Computed values

crystal; symmetry; case; experimental value; theory; remark; result
tetragonal YScAg; I4mm; -; -; HSE06; -; compression modulus 62 GPa
B2 CoSi; -; biaxial ε∥ = -0.75%, (001) plane; -; WC; -; magnetic moment 0.25 Bohr magnetons per atom
monoclinic Ca₂NbO₃; C2/m; -; -; PBEsol; -; "G_VRH 83.35 GPa; VRH-averaged elastic modulus E 213.9 GPa; highest zone-center phonon frequency of the computed cell 507.9 cm⁻¹; Poisson's ratio (Voigt–Reuss–Hill average) 0.283; polycrystalline longitudinal sound velocity 7.373 km/s; speed of sound (shear waves, polycrystal) 4.056 km/s"
MnFeB2; Amm2; +4.5% biaxial strain in the (001) plane; unstrained MnFeB2 (alloy, Pnma): saturation moment per atom 0.6816 μB (magnetometry); LDA; -; magnetic moment 0.83 Bohr magnetons per atom
rhombohedral KSmSe₂; R-3m; under 1 GPa; -; HSE06; -; magnetic moment 1.25 Bohr magnetons per atom
1T-MnSe₂; -; -; MnSe2 (Pa-3): volume 22.02 Å³/atom (diffraction); rVV10; -; volume 21.1 A^3/atom
monoclinic GaAl₃PSb₃; Cm; -; -; LDA; -; formation energy from the elements -0.21 eV atom⁻¹
tetragonal LuNbS₄; I4₁/a; -; -; PBEsol; -; formation energy from the elements -1.21 eV atom⁻¹
orthorhombic BeZn₂O₃; Imm2; -; -; r2SCAN+D3(BJ)-ATM; -; volume 9.8 A^3/atom
trigonal TiPtS₃Se; P3m1; biaxial ε∥ = -0.8%, (0001) plane; -; LDA; -; "mean density of states in a window of roughly ±0.2 eV centred on EF 0.297 states/eV per atom; strain-induced change in total energy 1.373 meV per atom; mean biaxial stress (tension positive) -1.442 GPa"
cubic TiRu₂Ge; Fm-3m; +3.6% shear deformation between [110] and [001]; -; PBEsol; -; softest optical mode frequency at q = 0 (negative if unstable) 192.2 cm⁻¹
tetragonal Hf₂Ti₂GeSi; P4mm; -; -; WC; -; calculated band gap 0.00 eV
tetragonal Hf₃ZrO₈; I-42m; -; -; HSE06; -; calculated band gap 6.14 eV
cubic ZrGa₇; Fm-3m; -; -; HSEsol; -; softest optical mode frequency at q = 0 (negative if unstable) -39.19 cm⁻¹
Ga3Al2BAs6; P3m1; -0.8% biaxial strain in the (0001) plane; -; HSE06; -; εzz (z normal to the (0001) plane) 0.351 %
rhombohedral Sc₄Zn₃Mg; R-3m; -; -; optPBE-vdW; -; mean density of states in a window of roughly ±0.2 eV centred on EF 1.013 states/eV per atom
monoclinic PbMg₄Te₂Se₃; Cm; -; -; r2SCAN; doubtful; reciprocal of the direction-averaged inverse hole effective mass 1.484 m_e
rock-salt ScP; Fm-3m; -; volume 18.74 Å³/atom (diffraction); PET-OMat-S (machine-learned potential); -; volume 18.8 A^3/atom
SrRu2GeAs; I4mm; -; -; HSE06; -; compression modulus 88 GPa
tetragonal Pt₄NiPd₃Si₄; I-42m; -; -; PET-OMat-S (machine-learned potential); -; "speed of sound (shear waves, polycrystal) 1.895 km/s; Debye temperature from elastic constants 262.5 K"
L12 CrPd₃; -; -; -; rSCAN; not the ground state; magnetic moment 0.80 Bohr magnetons per atom
BeZn3SeTe2S; Pmm2; -; -; vdW-DF3-opt2; -; effective mass of electrons 0.15 m_e
orthorhombic CdMg₂S₂Se; Imm2; -; -; vdW-DF3-opt2; -; formation energy from the elements -1.21 eV atom⁻¹
triclinic HfTi₃Se₈; P1; -; -; HSE06; -; calculated band gap 0.64 eV